r²SCAN run on ZnAu6Mn [C2/m] finished: ΔE_f = -0.17 eV per atom
r²SCAN run on Sn3InLiCs4 [P1] finished: ΔE_f = -0.32 eV per atom
r²SCAN+rVV10 run on BiK18P5 [Cm] finished: ΔE_f = -0.38 eV per atom
r²SCAN run on CoMn2Si3 [Pnma] finished: ΔE_f = -0.27 eV per atom
r²SCAN+rVV10 run on RuO3 [Imma] finished: ΔE_f = -0.87 eV per atom
r²SCAN run on Zn2MnAs2 [R-3m] finished: ΔE_f = -0.25 eV per atom
HSE06+D3 run on C30H10O2N10S12 [P-1] finished: ΔE_f = 0.13 eV per atom
r²SCAN run on MoGd2O5 [C2/m] finished: ΔE_f = -3.17 eV per atom
r²SCAN+U run on TiGaO3 [Cmcm] finished: ΔE_f = -2.64 eV per atom
r²SCAN run on AlSeF7 [P1] finished: ΔE_f = -2.68 eV per atom
r²SCAN run on GaPt3 [P1], non-spin-polarized finished: ΔE_f = -0.36 eV per atom [experiment: GaPt3 (Pm-3m): formation enthalpy = -165 kJ/mol, or -0.428 eV/atom (powder, direct synthesis calorimetry at 1373 K)]
r²SCAN run on NaIF6 [Fm-3m] finished: ΔE_f = -1.96 eV per atom